Relaxed structures from a DFT study of Co on Al's site in AlF3 (R-3c)

They can include metastable forms and reference structures, such as a clean host or a free molecule. Learned potentials proposed many of the starting structures, and made any amorphous part.

A periodic cell (Al15CoF48, charge -2, net moment 2 μB), relaxed in HSE06:
64
Lattice="-4.884 -8.4593 0 -9.768 0 0 -4.884 -2.8198 -8.323" pbc="T T T"
F -14.247 -9.878 -7.262
F -16.082 -8.101 -7.261
F -11.181 -8.127 -7.305
F -13.624 -7.403 -7.265
F -6.906 -5.622 -7.305
F -11.214 -3.175 -7.308
F -9.058 -9.697 -7.167
F -8.748 -7.266 -7.25
F -11.686 -5.71 -7.248
F -13.633 -4.224 -7.167
F -8.865 -3.942 -7.25
F -6.605 -3 -7.169
Al -9.729 -8.459 -6.252
Al -12.226 -4.261 -6.252
Al -7.341 -4.199 -6.253
Al -14.65 -8.46 -6.248
F -15.675 -9.498 -5.211
F -10.789 -9.543 -5.231
F -13.234 -8.829 -5.215
F -15.035 -7.051 -5.213
F -10.196 -7.043 -5.205
F -8.334 -5.309 -5.204
F -10.766 -4.564 -5.204
F -5.873 -4.576 -5.233
F -12.632 -2.799 -5.234
F -8.342 -8.709 -5.068
F -13.135 -5.334 -5.065
F -7.815 -2.873 -5.068
Al -14.65 -5.64 -4.162
Al -9.766 -5.639 -4.163
Al -12.208 -1.41 -4.163
Al -7.324 -1.41 -4.163
F -11.717 -8.406 -3.257
F -6.397 -5.946 -3.261
F -11.189 -2.57 -3.258
F -6.899 -8.48 -3.092
F -13.659 -6.703 -3.093
F -8.765 -6.715 -3.122
F -11.198 -5.97 -3.121
F -9.334 -4.236 -3.121
F -4.497 -4.229 -3.112
F -6.297 -2.451 -3.11
F -3.857 -1.781 -3.115
F -8.742 -1.736 -3.094
Al -12.191 -7.08 -2.073
Al -7.306 -7.018 -2.073
Al -9.802 -2.82 -2.073
Al -4.881 -2.819 -2.077
F -12.926 -8.279 -1.156
F -5.898 -7.055 -1.159
F -10.474 -1.583 -1.158
F -10.666 -7.337 -1.076
F -7.846 -5.569 -1.078
F -10.784 -4.013 -1.075
F -5.907 -3.876 -1.061
F -3.45 -3.178 -1.064
F -5.284 -1.401 -1.063
F -8.318 -8.105 -1.017
F -12.626 -5.658 -1.02
F -8.351 -3.151 -1.02
Al -12.208 -4.23 -0.001
Al -7.324 -4.23 -0.001
Co -9.766 0 -0.001
Al -4.882 0 -0.001

A periodic cell (Al15CoF48), relaxed in HSE06 with forces of up to 0.13 eV/Å left:
64
Lattice="-4.884 -8.4593 0 -9.768 0 0 -4.884 -2.8198 -8.323" pbc="T T T"
F -14.249 -9.872 -7.281
F -9.282 -9.872 -7.273
F -16.074 -8.1 -7.28
F -11.181 -8.12 -7.295
F -13.628 -7.407 -7.282
F -8.746 -7.393 -7.277
F -11.795 -5.647 -7.276
F -6.911 -5.626 -7.295
F -13.674 -3.943 -7.272
F -8.758 -3.88 -7.277
F -11.207 -3.174 -7.296
F -6.343 -3.105 -7.274
Al -14.649 -8.46 -6.242
Al -9.764 -8.462 -6.244
Al -12.21 -4.23 -6.244
Al -7.323 -4.227 -6.244
F -15.669 -9.514 -5.203
F -10.783 -9.525 -5.213
F -13.225 -8.815 -5.204
F -8.342 -8.8 -5.19
F -15.053 -7.048 -5.203
F -10.178 -7.049 -5.205
F -13.213 -5.29 -5.188
F -8.338 -5.292 -5.204
F -10.78 -4.577 -5.205
F -5.892 -4.579 -5.214
F -12.621 -2.815 -5.213
F -7.739 -2.827 -5.19
Al -14.65 -5.64 -4.162
Al -9.766 -5.639 -4.162
Al -12.208 -1.41 -4.163
Al -7.324 -1.41 -4.162
F -11.792 -8.452 -3.136
F -6.91 -8.463 -3.113
F -13.64 -6.701 -3.111
F -8.752 -6.702 -3.12
F -11.194 -5.987 -3.121
F -6.319 -5.989 -3.137
F -9.353 -4.23 -3.12
F -4.478 -4.231 -3.122
F -11.189 -2.479 -3.135
F -6.306 -2.464 -3.122
F -8.748 -1.755 -3.112
F -3.863 -1.765 -3.123
Al -12.209 -7.052 -2.081
Al -7.321 -7.049 -2.081
Al -9.767 -2.818 -2.081
Al -4.882 -2.82 -2.083
F -13.188 -8.175 -1.051
F -5.858 -7.336 -1.053
F -10.25 -1.408 -1.052
F -8.325 -8.105 -1.029
F -10.774 -7.399 -1.049
F -12.62 -5.654 -1.03
F -7.737 -5.632 -1.049
F -10.785 -3.886 -1.048
F -5.904 -3.873 -1.043
F -8.35 -3.159 -1.03
F -3.458 -3.179 -1.045
F -5.282 -1.407 -1.044
Al -12.208 -4.23 -0.002
Al -7.324 -4.23 -0.001
Co -9.766 0 -0.001
Al -4.882 0 -0.001

A periodic cell (Al15CoF48, net moment 4 μB), relaxed in HSE06 with forces of up to 0.13 eV/Å left:
64
Lattice="-4.884 -8.4593 0 -9.768 0 0 -4.884 -2.8198 -8.323" pbc="T T T"
F -14.253 -9.873 -7.279
F -16.074 -8.096 -7.278
F -11.178 -8.12 -7.297
F -13.626 -7.407 -7.28
F -8.745 -7.375 -7.267
F -11.769 -5.664 -7.263
F -6.913 -5.619 -7.301
F -8.773 -3.888 -7.267
F -11.205 -3.181 -7.298
F -9.278 -9.834 -7.224
F -13.639 -4.003 -7.226
F -6.391 -3.102 -7.233
Al -14.649 -8.459 -6.243
Al -9.765 -8.436 -6.225
Al -12.192 -4.248 -6.227
Al -7.342 -4.236 -6.227
F -15.672 -9.508 -5.204
F -10.787 -9.52 -5.213
F -13.228 -8.82 -5.205
F -8.347 -8.779 -5.166
F -15.047 -7.047 -5.206
F -10.199 -7.037 -5.201
F -13.187 -5.304 -5.155
F -8.337 -5.315 -5.202
F -10.759 -4.565 -5.2
F -5.891 -4.581 -5.219
F -12.614 -2.815 -5.215
F -7.756 -2.84 -5.165
Al -14.65 -5.64 -4.163
Al -9.766 -5.639 -4.163
Al -12.208 -1.41 -4.163
Al -7.324 -1.41 -4.163
F -11.775 -8.439 -3.161
F -6.344 -5.975 -3.171
F -11.185 -2.5 -3.159
F -6.917 -8.464 -3.11
F -13.641 -6.698 -3.106
F -8.773 -6.714 -3.125
F -11.194 -5.964 -3.123
F -9.332 -4.242 -3.125
F -4.485 -4.232 -3.12
F -6.304 -2.459 -3.121
F -8.745 -1.76 -3.113
F -3.859 -1.771 -3.122
Al -12.189 -7.044 -2.099
Al -7.34 -7.032 -2.098
Al -9.767 -2.843 -2.1
Al -4.882 -2.82 -2.082
F -13.141 -8.178 -1.093
F -10.758 -7.391 -1.058
F -5.893 -7.276 -1.099
F -7.763 -5.615 -1.062
F -10.787 -3.904 -1.058
F -10.253 -1.445 -1.101
F -8.326 -8.098 -1.028
F -12.618 -5.66 -1.025
F -5.906 -3.872 -1.046
F -8.353 -3.159 -1.028
F -3.458 -3.183 -1.047
F -5.279 -1.406 -1.047
Al -12.208 -4.23 -0.001
Al -7.324 -4.23 -0.001
Co -9.766 0 -0.001
Al -4.882 0 -0.001

A periodic cell (Al15CoF48, charge +1, net moment 3 μB), relaxed in HSE06 with forces of up to 0.20 eV/Å left:
64
Lattice="-4.884 -8.4593 0 -9.768 0 0 -4.884 -2.8198 -8.323" pbc="T T T"
F -14.263 -9.878 -7.282
F -9.271 -9.862 -7.252
F -16.072 -8.085 -7.28
F -11.159 -8.117 -7.304
F -13.617 -7.418 -7.283
F -8.739 -7.376 -7.254
F -11.821 -5.627 -7.274
F -6.891 -5.594 -7.321
F -13.735 -3.937 -7.279
F -8.742 -3.874 -7.271
F -11.228 -3.183 -7.312
F -6.332 -3.062 -7.317
Al -14.65 -8.46 -6.241
Al -9.767 -8.412 -6.207
Al -7.355 -4.272 -6.212
Al -12.158 -4.233 -6.205
F -15.678 -9.506 -5.201
F -10.781 -9.512 -5.214
F -13.227 -8.824 -5.2
F -8.349 -8.774 -5.165
F -15.041 -7.041 -5.202
F -10.232 -7.024 -5.196
F -13.211 -5.27 -5.197
F -8.331 -5.349 -5.201
F -5.892 -4.576 -5.23
F -10.738 -4.541 -5.196
F -12.636 -2.803 -5.247
F -7.716 -2.835 -5.212
Al -14.65 -5.639 -4.163
Al -9.766 -5.64 -4.163
Al -12.208 -1.41 -4.163
Al -7.324 -1.41 -4.163
F -11.182 -2.506 -3.16
F -6.896 -8.476 -3.078
F -11.816 -8.444 -3.114
F -13.639 -6.702 -3.095
F -8.793 -6.739 -3.129
F -6.32 -6.009 -3.128
F -11.201 -5.931 -3.124
F -9.299 -4.255 -3.129
F -4.49 -4.238 -3.124
F -6.305 -2.455 -3.125
F -8.751 -1.767 -3.111
F -3.853 -1.773 -3.124
Al -12.177 -7.007 -2.113
Al -7.373 -7.046 -2.12
Al -9.765 -2.867 -2.118
Al -4.882 -2.819 -2.084
F -10.79 -7.405 -1.054
F -7.711 -5.652 -1.052
F -10.793 -3.904 -1.071
F -10.261 -1.417 -1.073
F -13.2 -8.217 -1.008
F -8.303 -8.097 -1.014
F -5.796 -7.341 -1.046
F -12.641 -5.685 -1.005
F -5.915 -3.861 -1.042
F -8.372 -3.162 -1.021
F -3.46 -3.194 -1.046
F -5.269 -1.401 -1.043
Al -12.208 -4.23 -0.001
Al -7.324 -4.23 -0.001
Co -9.766 0 -0.001
Al -4.882 0 -0.001

A periodic cell (Al15CoF48, charge +1, net moment 1 μB), relaxed in HSE06:
64
Lattice="-4.884 -8.4593 0 -9.768 0 0 -4.884 -2.8198 -8.323" pbc="T T T"
F -14.27 -9.879 -7.28
F -9.261 -9.914 -7.3
F -16.067 -8.081 -7.282
F -11.162 -8.126 -7.309
F -13.615 -7.424 -7.285
F -8.742 -7.414 -7.269
F -11.821 -5.634 -7.27
F -6.909 -5.601 -7.312
F -13.738 -3.941 -7.302
F -8.739 -3.869 -7.27
F -11.227 -3.187 -7.314
F -6.316 -3.054 -7.313
Al -14.649 -8.46 -6.241
Al -9.781 -8.423 -6.217
Al -7.351 -4.266 -6.214
Al -12.163 -4.235 -6.212
F -15.68 -9.503 -5.199
F -10.783 -9.522 -5.226
F -13.227 -8.83 -5.202
F -8.359 -8.811 -5.199
F -15.036 -7.042 -5.202
F -10.223 -7.029 -5.2
F -13.214 -5.267 -5.199
F -8.331 -5.339 -5.198
F -5.893 -4.578 -5.23
F -10.742 -4.547 -5.199
F -12.622 -2.813 -5.234
F -7.717 -2.835 -5.207
Al -14.65 -5.64 -4.163
Al -9.766 -5.64 -4.163
Al -12.208 -1.41 -4.163
Al -7.324 -1.41 -4.163
F -6.91 -8.466 -3.091
F -11.815 -8.444 -3.119
F -13.639 -6.701 -3.095
F -8.79 -6.732 -3.126
F -6.317 -6.012 -3.126
F -11.2 -5.94 -3.127
F -9.309 -4.25 -3.126
F -4.495 -4.237 -3.123
F -11.172 -2.469 -3.126
F -6.304 -2.45 -3.123
F -8.748 -1.757 -3.1
F -3.852 -1.776 -3.127
Al -12.18 -7.013 -2.112
Al -7.369 -7.044 -2.113
Al -9.751 -2.856 -2.109
Al -4.882 -2.819 -2.084
F -10.792 -7.411 -1.056
F -7.71 -5.646 -1.055
F -10.789 -3.865 -1.056
F -13.216 -8.225 -1.012
F -8.305 -8.092 -1.012
F -5.794 -7.338 -1.024
F -12.623 -5.678 -1.013
F -5.917 -3.855 -1.04
F -8.369 -3.153 -1.016
F -3.465 -3.198 -1.043
F -10.271 -1.365 -1.026
F -5.262 -1.401 -1.045
Al -12.208 -4.23 -0.001
Al -7.324 -4.23 -0.001
Co -9.766 0 -0.001
Al -4.882 0 -0.001

A periodic cell (Al15CoF48, charge +2, net moment 2 μB), relaxed in DD-RSH-CAM with forces of up to 0.14 eV/Å left:
64
Lattice="-4.884 -8.4593 0 -9.768 0 0 -4.884 -2.8198 -8.323" pbc="T T T"
F -11.065 -8.036 -7.362
F -11.198 -3.354 -7.356
F -6.65 -2.615 -7.388
F -14.448 -9.901 -7.265
F -15.967 -7.909 -7.275
F -13.508 -7.585 -7.271
F -7.07 -5.542 -7.321
F -9.433 -10.02 -7.241
F -8.653 -7.549 -7.218
F -11.953 -5.652 -7.185
F -13.962 -4.166 -7.218
F -8.7 -3.776 -7.16
Al -14.646 -8.464 -6.237
Al -9.788 -8.435 -6.196
Al -7.48 -4.404 -6.056
Al -11.966 -4.295 -6.083
F -5.873 -4.633 -5.378
F -10.901 -9.492 -5.316
F -12.469 -2.822 -5.308
F -15.784 -9.339 -5.208
F -13.326 -9.028 -5.203
F -10.163 -7.058 -5.166
F -14.823 -7.011 -5.23
F -10.598 -4.61 -5.153
F -8.476 -8.947 -5.146
F -8.329 -5.455 -5.056
F -13.173 -5.127 -5.102
F -7.619 -2.953 -5.093
Al -14.64 -5.64 -4.159
Al -12.202 -1.408 -4.158
Al -9.759 -5.708 -4.057
Al -7.325 -1.417 -4.147
F -11.871 -8.375 -3.26
F -6.396 -6.067 -3.338
F -11.063 -2.401 -3.21
F -7.045 -8.477 -3.068
F -11.204 -5.948 -3.136
F -4.7 -4.249 -3.12
F -6.204 -2.275 -3.108
F -3.734 -1.967 -3.123
F -8.851 -6.761 -3.026
F -13.613 -6.591 -3.047
F -9.361 -4.293 -3.049
F -8.647 -1.851 -3.037
Al -7.374 -6.989 -2.156
Al -12.124 -7.028 -2.139
Al -9.763 -2.858 -2.102
Al -4.875 -2.824 -2.077
F -5.847 -7.15 -1.296
F -13.013 -8.183 -1.124
F -10.714 -7.503 -1.143
F -7.66 -5.556 -1.145
F -10.888 -3.745 -1.073
F -10.193 -1.339 -1.08
F -12.471 -5.735 -0.966
F -6.025 -3.672 -1.025
F -3.565 -3.381 -1.028
F -5.033 -1.394 -1.032
F -8.219 -7.98 -0.89
F -8.485 -3.176 -0.901
Co -14.609 -8.245 -0.331
Al -9.739 -8.45 -0.013
Al -12.212 -4.252 0
Al -7.335 -4.233 -0.009

A periodic cell (Al15CoF48, charge -1, net moment 3 μB), relaxed in DD-RSH-CAM:
64
Lattice="-4.884 -8.4593 0 -9.768 0 0 -4.884 -2.8198 -8.323" pbc="T T T"
F -14.379 -9.874 -7.274
F -16.012 -7.989 -7.273
F -11.117 -8.031 -7.318
F -13.563 -7.516 -7.275
F -7.021 -5.614 -7.318
F -11.162 -3.276 -7.32
F -9.29 -9.764 -7.175
F -8.679 -7.408 -7.237
F -11.841 -5.698 -7.234
F -13.576 -3.992 -7.176
F -8.779 -3.814 -7.235
F -6.434 -3.166 -7.177
Al -14.65 -8.459 -6.245
Al -9.751 -8.442 -6.23
Al -12.201 -4.251 -6.23
Al -7.346 -4.225 -6.23
F -15.74 -9.389 -5.209
F -10.859 -9.43 -5.227
F -13.298 -8.94 -5.212
F -14.907 -7.049 -5.211
F -10.107 -7.036 -5.201
F -8.385 -5.236 -5.199
F -5.936 -4.692 -5.229
F -10.804 -4.645 -5.2
F -12.501 -2.796 -5.229
F -8.409 -8.834 -5.102
F -13.21 -5.214 -5.099
F -7.675 -2.867 -5.102
Al -14.65 -5.64 -4.163
Al -9.766 -5.64 -4.163
Al -12.208 -1.41 -4.163
Al -7.324 -1.41 -4.163
F -11.856 -8.412 -3.223
F -6.322 -6.065 -3.226
F -11.123 -2.445 -3.223
F -7.031 -8.483 -3.096
F -13.595 -6.587 -3.097
F -8.727 -6.635 -3.125
F -11.147 -6.044 -3.127
F -9.425 -4.244 -3.124
F -4.625 -4.23 -3.114
F -6.234 -2.339 -3.113
F -3.792 -1.89 -3.116
F -8.673 -1.849 -3.099
Al -12.185 -7.054 -2.096
Al -7.331 -7.028 -2.095
Al -9.78 -2.837 -2.096
Al -4.882 -2.82 -2.081
F -10.242 -1.515 -1.151
F -13.098 -8.113 -1.149
F -10.752 -7.466 -1.091
F -5.956 -7.287 -1.15
F -7.691 -5.581 -1.091
F -10.852 -3.871 -1.089
F -3.52 -3.291 -1.053
F -5.152 -1.405 -1.052
F -8.369 -8.003 -1.005
F -12.51 -5.665 -1.008
F -5.968 -3.763 -1.05
F -8.414 -3.248 -1.008
Al -12.208 -4.23 -0.001
Al -7.324 -4.23 -0.001
Co -9.766 0 -0.001
Al -4.882 0 -0.001

A periodic cell (Al15CoF48, charge -2, net moment 2 μB), relaxed in DD-RSH-CAM:
64
Lattice="-4.884 -8.4593 0 -9.768 0 0 -4.884 -2.8198 -8.323" pbc="T T T"
F -14.379 -9.876 -7.266
F -16.015 -7.989 -7.265
F -11.113 -8.047 -7.331
F -13.561 -7.515 -7.269
F -7.01 -5.602 -7.331
F -11.179 -3.273 -7.335
F -8.681 -7.35 -7.222
F -11.791 -5.727 -7.218
F -8.829 -3.844 -7.219
F -9.153 -9.721 -7.117
F -13.607 -4.131 -7.117
F -6.539 -3.07 -7.118
Al -14.65 -8.46 -6.246
Al -9.738 -8.454 -6.234
Al -12.217 -4.257 -6.234
Al -7.343 -4.208 -6.234
F -15.744 -9.381 -5.215
F -10.86 -9.447 -5.237
F -13.301 -8.947 -5.219
F -14.898 -7.048 -5.218
F -10.121 -7.035 -5.203
F -8.378 -5.249 -5.201
F -5.922 -4.686 -5.238
F -10.796 -4.633 -5.203
F -12.513 -2.786 -5.24
F -8.41 -8.788 -5.039
F -13.17 -5.235 -5.036
F -7.716 -2.891 -5.038
Al -14.65 -5.64 -4.163
Al -9.766 -5.64 -4.163
Al -12.208 -1.41 -4.163
Al -7.324 -1.41 -4.163
F -11.816 -8.388 -3.287
F -6.362 -6.044 -3.289
F -11.122 -2.492 -3.286
F -7.019 -8.493 -3.085
F -13.609 -6.593 -3.087
F -8.736 -6.646 -3.122
F -11.153 -6.03 -3.124
F -9.411 -4.244 -3.122
F -4.633 -4.231 -3.107
F -6.23 -2.332 -3.107
F -3.788 -1.898 -3.111
F -8.672 -1.833 -3.089
Al -12.188 -7.071 -2.092
Al -7.315 -7.022 -2.091
Al -9.794 -2.825 -2.091
Al -4.882 -2.82 -2.079
F -12.992 -8.21 -1.207
F -5.925 -7.148 -1.208
F -10.378 -1.559 -1.209
F -10.702 -7.435 -1.106
F -7.741 -5.552 -1.107
F -10.85 -3.929 -1.104
F -5.97 -3.764 -1.057
F -3.517 -3.291 -1.061
F -5.153 -1.402 -1.06
F -8.353 -8.006 -0.991
F -12.522 -5.677 -0.995
F -8.419 -3.232 -0.994
Al -12.208 -4.23 -0.001
Al -7.324 -4.23 -0.001
Co -9.766 0 -0.001
Al -4.882 0 -0.001

A periodic cell (Al15CoF48), relaxed in DD-RSH-CAM with forces of up to 0.14 eV/Å left:
64
Lattice="-4.884 -8.4593 0 -9.768 0 0 -4.884 -2.8198 -8.323" pbc="T T T"
F -14.382 -9.872 -7.281
F -9.429 -9.865 -7.27
F -16.007 -7.985 -7.28
F -11.117 -8.01 -7.295
F -13.562 -7.521 -7.283
F -8.68 -7.496 -7.273
F -11.918 -5.653 -7.272
F -7.039 -5.625 -7.295
F -13.594 -3.82 -7.269
F -8.702 -3.771 -7.273
F -11.144 -3.286 -7.298
F -6.276 -3.236 -7.272
Al -14.649 -8.459 -6.243
Al -9.761 -8.455 -6.24
Al -12.206 -4.236 -6.24
Al -7.33 -4.228 -6.24
F -15.735 -9.398 -5.202
F -10.85 -9.412 -5.217
F -13.292 -8.93 -5.204
F -8.407 -8.908 -5.185
F -14.92 -7.049 -5.203
F -10.053 -7.047 -5.203
F -13.275 -5.18 -5.182
F -8.402 -5.185 -5.202
F -10.84 -4.686 -5.204
F -5.956 -4.693 -5.218
F -12.491 -2.814 -5.217
F -7.612 -2.829 -5.184
Al -14.65 -5.64 -4.162
Al -9.766 -5.639 -4.162
Al -12.208 -1.41 -4.163
Al -7.324 -1.41 -4.162
F -11.919 -8.45 -3.142
F -7.041 -8.465 -3.109
F -13.576 -6.587 -3.107
F -8.691 -6.593 -3.122
F -11.13 -6.095 -3.123
F -6.257 -6.099 -3.144
F -9.478 -4.232 -3.122
F -4.612 -4.23 -3.123
F -11.124 -2.371 -3.141
F -6.239 -2.35 -3.122
F -8.682 -1.868 -3.109
F -3.797 -1.88 -3.124
Al -12.202 -7.052 -2.085
Al -7.325 -7.043 -2.085
Al -9.771 -2.824 -2.085
Al -4.882 -2.82 -2.083
F -13.255 -8.044 -1.054
F -10.83 -7.508 -1.053
F -5.937 -7.46 -1.056
F -7.614 -5.627 -1.053
F -10.851 -3.783 -1.052
F -10.103 -1.415 -1.055
F -8.387 -7.993 -1.027
F -12.492 -5.655 -1.03
F -5.969 -3.758 -1.043
F -8.415 -3.27 -1.03
F -3.524 -3.294 -1.045
F -5.149 -1.408 -1.044
Al -12.208 -4.23 -0.002
Al -7.324 -4.23 -0.001
Co -9.766 0 -0.001
Al -4.882 0 -0.001

A periodic cell (Al15CoF48, net moment 4 μB), relaxed in DD-RSH-CAM with forces of up to 0.20 eV/Å left:
64
Lattice="-4.884 -8.4593 0 -9.768 0 0 -4.884 -2.8198 -8.323" pbc="T T T"
F -14.383 -9.872 -7.28
F -16.008 -7.983 -7.28
F -11.116 -8.014 -7.302
F -13.561 -7.52 -7.282
F -8.68 -7.48 -7.261
F -11.89 -5.67 -7.255
F -7.038 -5.62 -7.303
F -8.718 -3.78 -7.26
F -11.143 -3.289 -7.3
F -9.414 -9.833 -7.219
F -13.567 -3.883 -7.219
F -6.326 -3.22 -7.224
Al -14.649 -8.459 -6.243
Al -9.765 -8.434 -6.223
Al -12.186 -4.249 -6.223
Al -7.346 -4.238 -6.223
F -15.739 -9.394 -5.204
F -10.854 -9.411 -5.214
F -13.294 -8.935 -5.206
F -8.412 -8.887 -5.163
F -14.915 -7.047 -5.206
F -10.081 -7.036 -5.2
F -13.247 -5.194 -5.151
F -8.396 -5.214 -5.199
F -10.815 -4.666 -5.198
F -5.951 -4.694 -5.221
F -12.485 -2.812 -5.216
F -7.631 -2.844 -5.159
Al -14.65 -5.64 -4.163
Al -9.766 -5.639 -4.163
Al -12.208 -1.41 -4.163
Al -7.324 -1.41 -4.163
F -11.9 -8.435 -3.166
F -6.285 -6.086 -3.175
F -11.119 -2.392 -3.163
F -7.046 -8.467 -3.11
F -13.58 -6.586 -3.104
F -8.716 -6.613 -3.128
F -11.136 -6.066 -3.127
F -9.451 -4.243 -3.125
F -4.617 -4.232 -3.119
F -6.238 -2.345 -3.12
F -8.678 -1.869 -3.112
F -3.793 -1.885 -3.121
Al -12.186 -7.041 -2.102
Al -7.345 -7.03 -2.103
Al -9.766 -2.845 -2.103
Al -4.882 -2.82 -2.082
F -13.205 -8.059 -1.101
F -10.814 -7.499 -1.066
F -5.965 -7.397 -1.107
F -7.642 -5.61 -1.071
F -10.851 -3.799 -1.064
F -10.118 -1.447 -1.106
F -8.389 -7.991 -1.025
F -12.493 -5.66 -1.023
F -5.97 -3.759 -1.044
F -8.416 -3.265 -1.024
F -3.524 -3.295 -1.045
F -5.148 -1.407 -1.045
Al -12.208 -4.23 -0.001
Al -7.324 -4.23 -0.001
Co -9.766 0 -0.001
Al -4.882 0 -0.001

A periodic cell (Al15CoF48, charge +1, net moment 3 μB), relaxed in DD-RSH-CAM:
64
Lattice="-4.884 -8.4593 0 -9.768 0 0 -4.884 -2.8198 -8.323" pbc="T T T"
F -14.404 -9.88 -7.282
F -16.001 -7.967 -7.282
F -11.098 -8.002 -7.306
F -13.549 -7.54 -7.286
F -11.948 -5.635 -7.26
F -7.022 -5.589 -7.324
F -13.677 -3.844 -7.288
F -8.691 -3.763 -7.256
F -11.171 -3.295 -7.318
F -6.28 -3.162 -7.328
F -9.4 -9.854 -7.25
F -8.668 -7.482 -7.244
Al -14.649 -8.459 -6.242
Al -9.766 -8.414 -6.209
Al -7.364 -4.271 -6.207
Al -12.156 -4.243 -6.202
F -12.507 -2.8 -5.255
F -15.747 -9.384 -5.2
F -10.852 -9.402 -5.218
F -13.297 -8.947 -5.202
F -8.418 -8.883 -5.158
F -14.9 -7.041 -5.201
F -10.107 -7.023 -5.195
F -13.263 -5.16 -5.179
F -8.39 -5.241 -5.195
F -5.947 -4.689 -5.245
F -10.798 -4.644 -5.194
F -7.591 -2.844 -5.201
Al -14.65 -5.639 -4.163
Al -9.766 -5.64 -4.163
Al -12.208 -1.41 -4.163
Al -7.324 -1.41 -4.163
F -11.114 -2.397 -3.167
F -7.025 -8.479 -3.07
F -11.941 -8.435 -3.124
F -13.585 -6.59 -3.081
F -8.734 -6.635 -3.131
F -6.269 -6.12 -3.146
F -11.142 -6.038 -3.131
F -9.425 -4.256 -3.13
F -4.632 -4.238 -3.124
F -6.235 -2.333 -3.123
F -8.68 -1.877 -3.108
F -3.785 -1.895 -3.125
Al -12.167 -7.009 -2.119
Al -7.376 -7.037 -2.124
Al -9.766 -2.865 -2.116
Al -4.883 -2.82 -2.083
F -10.841 -7.516 -1.07
F -7.584 -5.644 -1.065
F -10.863 -3.798 -1.081
F -10.132 -1.425 -1.076
F -13.252 -8.117 -0.998
F -8.361 -7.984 -1.007
F -5.855 -7.435 -1.038
F -12.51 -5.69 -1.002
F -5.982 -3.739 -1.039
F -8.434 -3.278 -1.02
F -3.531 -3.312 -1.044
F -5.128 -1.399 -1.043
Al -12.208 -4.23 -0.001
Al -7.324 -4.23 -0.001
Co -9.766 0 -0.001
Al -4.882 0 -0.001

A periodic cell (Al15CoF48, charge +1, net moment 5 μB), relaxed in DD-RSH-CAM:
64
Lattice="-4.884 -8.4593 0 -9.768 0 0 -4.884 -2.8198 -8.323" pbc="T T T"
F -14.402 -9.878 -7.281
F -9.412 -9.876 -7.281
F -16.001 -7.968 -7.283
F -11.098 -8.023 -7.315
F -13.549 -7.538 -7.285
F -8.676 -7.504 -7.254
F -11.927 -5.653 -7.252
F -7.037 -5.602 -7.315
F -13.614 -3.83 -7.282
F -8.698 -3.765 -7.253
F -11.166 -3.297 -7.318
F -6.277 -3.215 -7.285
Al -14.65 -8.459 -6.242
Al -9.776 -8.404 -6.203
Al -7.367 -4.266 -6.204
Al -12.155 -4.249 -6.203
F -15.748 -9.384 -5.199
F -10.852 -9.419 -5.238
F -13.297 -8.948 -5.202
F -8.426 -8.901 -5.178
F -14.901 -7.042 -5.203
F -10.115 -7.025 -5.195
F -13.259 -5.166 -5.175
F -8.388 -5.248 -5.192
F -5.947 -4.69 -5.24
F -10.791 -4.642 -5.194
F -12.495 -2.806 -5.242
F -7.609 -2.848 -5.179
Al -14.65 -5.64 -4.163
Al -9.766 -5.64 -4.163
Al -12.208 -1.41 -4.163
Al -7.324 -1.41 -4.163
F -6.273 -6.113 -3.15
F -7.037 -8.473 -3.084
F -11.923 -8.431 -3.146
F -13.584 -6.589 -3.085
F -8.741 -6.637 -3.131
F -11.143 -6.031 -3.134
F -9.417 -4.254 -3.131
F -4.631 -4.237 -3.122
F -11.105 -2.378 -3.147
F -6.235 -2.332 -3.124
F -8.68 -1.86 -3.087
F -3.783 -1.895 -3.126
Al -12.165 -7.013 -2.122
Al -7.377 -7.03 -2.122
Al -9.756 -2.875 -2.122
Al -4.882 -2.82 -2.083
F -10.834 -7.514 -1.073
F -7.604 -5.626 -1.074
F -10.855 -3.775 -1.071
F -13.255 -8.065 -1.04
F -8.366 -7.982 -1.007
F -5.918 -7.449 -1.044
F -12.495 -5.677 -1.011
F -5.983 -3.742 -1.04
F -8.434 -3.256 -1.01
F -3.53 -3.312 -1.043
F -10.12 -1.403 -1.044
F -5.129 -1.402 -1.045
Al -12.208 -4.23 -0.001
Al -7.324 -4.23 -0.001
Co -9.766 0 -0.001
Al -4.882 0 -0.001

A periodic cell (Al15CoF48, charge +2, net moment 6 μB), relaxed in HSE06:
64
Lattice="-4.884 -8.4593 0 -9.768 0 0 -4.884 -2.8198 -8.323" pbc="T T T"
Al -9.963 -2.874 -8.201
F -6.788 -2.962 -7.601
F -16.06 -8.052 -7.26
F -11.16 -8.079 -7.298
F -13.611 -7.467 -7.303
F -8.731 -7.436 -7.28
F -11.867 -5.595 -7.254
F -6.984 -5.558 -7.349
F -11.45 -3.169 -7.293
F -14.319 -9.945 -7.247
F -9.391 -9.94 -7.216
F -9.018 -3.969 -7.16
F -14.041 -4.134 -7.012
Al -7.499 -4.241 -6.308
Al -14.653 -8.458 -6.238
Al -9.772 -8.423 -6.209
Al -12.122 -4.285 -6.08
F -5.645 -4.342 -5.603
F -15.699 -9.476 -5.191
F -10.804 -9.501 -5.225
F -13.248 -8.848 -5.201
F -8.36 -8.822 -5.181
F -14.997 -6.971 -5.234
F -10.152 -7.008 -5.195
F -10.655 -4.535 -5.17
F -12.642 -2.862 -5.166
F -7.671 -2.868 -5.224
F -13.065 -5.375 -5.078
F -8.228 -5.333 -5.133
Al -12.2 -9.867 -4.16
Al -7.329 -9.86 -4.143
Al -14.498 -5.697 -4.115
Al -9.721 -5.665 -4.113
F -6.331 -5.827 -3.346
F -4.482 -4.213 -3.195
F -11.769 -8.459 -3.135
F -6.904 -8.412 -3.092
F -8.747 -6.768 -3.059
F -11.169 -5.987 -3.113
F -9.286 -4.277 -3.087
F -11.168 -2.471 -3.144
F -6.287 -2.461 -3.138
F -8.732 -1.794 -3.125
F -3.841 -1.736 -3.079
F -13.63 -6.757 -3.033
Al -7.2 -6.887 -2.235
Al -12.132 -7.079 -2.068
Al -9.754 -2.862 -2.11
Al -4.883 -2.816 -2.093
F -5.758 -7.148 -1.256
F -10.649 -7.419 -1.071
F -7.714 -5.649 -1.082
F -10.791 -3.865 -1.05
F -5.925 -3.845 -1.053
F -3.481 -3.231 -1.066
F -10.236 -1.395 -1.078
F -13.058 -8.211 -0.987
F -12.567 -5.709 -1.006
F -8.369 -3.144 -1.001
F -5.261 -1.381 -1.03
F -8.055 -8.296 -0.789
Co -4.948 -8.385 -0.105
Al -12.21 -4.25 -0.02
Al -7.327 -4.221 -0.001
